Computed values

With WC, we obtain for Pb₄As in I4/mmm a density of states N(E) averaged over approximately E_F ± 0.2 eV of 0.497 states/eV per atom.

With PBE+U, we obtain for NaLi2VF6 in P21/c a lattice parameter a of 5.426 Å, a b lattice parameter of 5.350 Å, a c of 9.565 Å and a cell angle beta (conventional cell) of 122.9 degrees.

With DFT-PBEsol, we obtain for AuIn3Sn4 in C2/m (remark: doubtful: it relaxed to a cell whose proportions differ from the given one's by over 8%) an average volume per atom of 27.2 Å³ per atom.

With MACE-MPA-0+D3(BJ) (machine-learned potential), we obtain for ordered WS₁.₅Te₀.₅ in Imm2 (under biaxial strain of +0.8% in the (010) plane) a strain energy of 1.709 meV atom⁻¹ and a direction-averaged in-plane stress σ_ip (positive for tension) of 1.732 GPa.

Calculations on ScAg2 in I4/mmm with PET-OMAD-S (machine-learned potential) yield an average volume per atom of 18.0 Å³ per atom.

With DFT-PBEsol, we obtain for KBe₂BO₃F₂ in R32 (remark: without LO-TO splitting) a highest optical phonon frequency at Γ of 1298 1/cm.

Calculations on PbBi₂SnO₆ in R3 with DFT-PBEsol (remark: doubtful: it includes the strain energy of another functional's geometry) yield a ΔE_f of -1.30 eV per atom.

With MACE-MPA-0 (machine-learned potential), we obtain for Li₃NbO₈ in I4̄2m a softest optical mode frequency at q = 0 (negative if unstable) of -25.40 1/cm.

When FeSb (hexagonal, P63/mmc) is measured, a = 4.06 Å (X-ray diffraction) and the density is 8.05 g/cm³ (X-ray diffraction). With DFT-PBE, we obtain for iron monoantimonide in P6₃/mmc (ferromagnetic) a lattice parameter a of 4.016 Å, a c of 5.009 Å, a density ρ of 8.431 g/cm³ and a mean NN distance of 2.570 Å.

With PET-OMat-S (machine-learned potential), we obtain for Nb7Fe6 in R-3m a ΔE_f of -0.08 eV per atom.

With DFT-PBEsol, we obtain for ZrNbN₂ in Imma (+1% uniaxial deformation along [100]) an average volume per atom of 11.2 Å³ per atom.

In the lab, unstrained ZnO (P63mc) shows a volume of 11.90 Å³/atom (293 K, diffraction). With rigid-ion Morse (force field), we obtain for ZnO in F-43m (+3% biaxial strain in the (111) plane) an average volume per atom of 12.0 Å³ per atom.

Calculations on Nb₃Cr₂In₄ in P6₃/mcm with DFT-PBE yield a maximum site-projected spin moment of 3.070 μ_B.

Experimentally, FeSb2 (marcasite, Pnnm) has a density of 8.27 g/cm³ (from X-ray cell). With DFT-PBE, we obtain for FeSb2 in Fmmm (remark: not the ground state) a density ρ of 8.148 g/cm³, a mean NN distance of 2.820 Å, a lattice parameter a of 5.540 Å, a b lattice parameter of 9.359 Å, a c of 9.414 Å and an avg. NN distance at the Sb site (15 neighbors) of 3.265 Å.

In experiments on unstrained PdLi (Pm-3m), the volume is 13.19 Å³/atom (diffraction). Calculations on CsCl-type PdLi (under biaxial strain of +1% in the (001) plane) with PET-OMAD-S (machine-learned potential) yield an average volume per atom of 12.8 Å³ per atom.

Calculations on ordered Ge₀.₂₅Si₀.₇₅O₂ in Immm (+3% biaxial (010) strain at constant perpendicular cell length) with HSE06@PBE yield a theoretical minimum direct energy gap of 4.847 eV.